r²SCAN gives triclinic Au₃Ge₂(010) (P-1) (10.5 Å thick film) a work function of 4.66 eV. B1WC predicts that a neutral V_Ca center (site 5 of 5) in monoclinic Ca₅MnP₄ (Cm) (cell size N_atoms = 30) (remark: not the ground state) has a calculated widest gap near the Fermi level of 0.664 eV, a calculated gap between filled and empty levels of 0.000 eV, a net spin moment of the cell of 13 μB and a largest spin moment on one atom of 4.205 μB. r²SCAN gives a neutral V_Ga center (site 1 of 3) in orthorhombic Ba₂Pd₃Ga₄Sn (C222) (supercell size: 30 atoms, reference: pure elements) a formation energy of 1.23 eV. r²SCAN predicts that a neutral vanadium-on-W antisite in tetragonal VWCr₂ (P4/mmm) (cell size N_atoms = 32) has a mean outward shift of the defect site's first shell of neighbours of -0.017 Å and a largest shift of a host atom of 0.019 Å. GGA-PBEsol predicts that orthorhombic ordered In₀.₈Ga₀.₂As₀.₂Sb₀.₈(010) (Imm2) (9.0 Å thick film) has an ionization potential of 4.54 eV. r2SCAN+SOC predicts that a neutral V_Ga center (site 1 of 2) in tetragonal MgPt₁₂Ga₃ (P4/mmm) (supercell size: 32 atoms, reference: pure elements) (remark: doubtful: it includes the strain energy of another functional's geometry) has a formation energy of 2.59 eV. GGA-PBEsol gives trigonal ordered GaP₀.₅Sb₀.₅(11-20) (P3m1) (8.1 Å thick film) a surface energy of 0.45 J/m2. r²SCAN predicts that a neutral V_Mg center in tetragonal MgTiNi (P4/nmm) (supercell size: 24 atoms, reference: pure elements) has a formation energy of 1.64 eV. GGA-PBEsol gives Ga substituting for Al in NaAlF4 (P21/m) (1 in 4) a lattice constant a of 3.671 Å, a lattice constant b of 5.320 Å, a lattice constant c of 7.763 Å, a mean distance from the doped site to its 6 nearest neighbours of 1.914 Å and a change in volume per atom of 1.382 %. HSE06 gives Gd2O2Te (I4/mmm) a calculated band gap of 1.78 eV. LAK gives a neutral V_In center in cubic Ir₇In (Fm-3m) (cell size N_atoms = 32) (remark: doubtful) a density of states within about 0.4 eV of the Fermi level of 0.775 states/eV per atom. GGA-PBEsol predicts that Sb substituting for Nb (next to 2 C and 4 N) in TiNb3C2N2 (I4/mmm) (1 in 12) has a substitution energy of 5.76 eV. r2SCAN+SOC gives rhombohedral Ti₂Pt₃Zn₂(0001) (R-3m) (19.9 Å thick film) a density of states within about 0.2 eV of the Fermi level of 0.435 states/eV per atom. evGW@r2SCAN predicts that a Sb_P center (site 2 of 4) in rhombohedral Ga₃Al₄P₄As₃ (R3m) (substituted fraction x = 1/12) has a calculated widest gap near the Fermi level of 1.905 eV and a calculated gap between filled and empty levels of 1.905 eV. GGA-PBEsol predicts that HfTa2MoC3 (Cm) has a calculated band gap of 0.00 eV. r²SCAN predicts that monoclinic LiSbS(010) (P2₁/m) (19.6 Å thick film) has a calculated band gap of 0.00 eV. r2SCAN+SOC gives hexagonal Mg₄IrRhGe₂ (P-6m2) (remark: doubtful: it includes the strain energy of another functional's geometry) a formation energy of -0.52 eV/atom. GGA-PBEsol predicts that a neutral V_Zn center (site 2 of 5) in trigonal ordered Mg₀.₂₅Cd₀.₁₂₅Zn₀.₆₂₅O (P3m1) (cell size N_atoms = 64) (remark: doubtful: the moment doesn't fit the electron count, so bands are partly filled on this k-mesh) has a calculated widest gap near the Fermi level of 0.256 eV and a calculated gap between filled and empty levels of 0.000 eV. GGA-PBEsol gives orthorhombic IrAl₃(001) (Cmcm) (12.7 Å thick film) a calculated band gap of 0.00 eV. r2SCAN+SOC gives a neutral Ti vacancy in Hf2NbTi2C5 (R-3m) (40-atom cell, from the pure elements) (remark: doubtful: it includes the strain energy of another functional's geometry) a formation energy of 8.35 eV. N12 predicts that monoclinic ordered TiBr₀.₅Cl₁.₅I (Pm) (remark: doubtful: it includes the strain energy of another functional's geometry) has a formation energy of -1.23 eV/atom. GGA-PBEsol predicts that a Mo_Nb center in tetragonal Rb₂NbSeCl₅ (I4mm) (substituted fraction x = 1/4) has a net spin moment of the cell of 1 μB and a largest spin moment on one atom of 0.873 μB. GGA-PBEsol gives trigonal SrLaAg₂Ge₂(11-20) (P-3m1) (6.8 Å thick film) a calculated band gap of 0.00 eV. r²SCAN predicts that a Re_W center in hexagonal WAl₅ (P6₃22) (Re doping level: 12.5%) has a lattice constant a of 4.864 Å, a lattice constant c of 8.814 Å, a mean distance from the doped site to its 12 nearest neighbours of 2.762 Å and a change in volume per atom of -0.388 %. HSE12s gives rhombohedral Sc₄Ir₂Rh(0001) (R-3m) (14.6 Å thick film) a calculated band gap of 0.00 eV. LDA predicts that monoclinic InHBr(110) (C2/m) (12.7 Å thick film) (remark: doubtful: the cells may differ in a second way, such as a distortion that only some of them made, so their differences needn't come from the stated change) has an ionization potential of 5.74 eV. GGA-PBEsol gives monoclinic HfGeN₂O(010) (Cc) (12.3 Å thick film) an ionization potential of 4.88 eV. GGA-PBEsol gives NaCl-type sodium hydride a volume of 13.6 Å³/atom. In experiments on it, the volume is 14.53 Å³/atom (diffraction). GGA-PBEsol predicts that monoclinic CuAl₁₁(100) (C2/m) (7.2 Å thick film) has a density of states within about 0.2 eV of the Fermi level of 0.436 states/eV per atom. GGA-PBEsol gives an In_Zn center (site 2 of 2) in tetragonal ZrPd₅Zn₄ (P4/mmm) (substituted fraction x = 1/16) a substitution energy of 0.38 eV. MACE-MPA-0 (machine-learned potential) predicts that cubic LiTaCoGa (F-43m) has a volume of 12.9 Å³/atom. r2SCAN+SOC predicts that tetragonal Pt₉CuZn₂ (P4/mmm) (remark: doubtful: it includes the strain energy of another functional's geometry) has a formation energy of -0.26 eV/atom.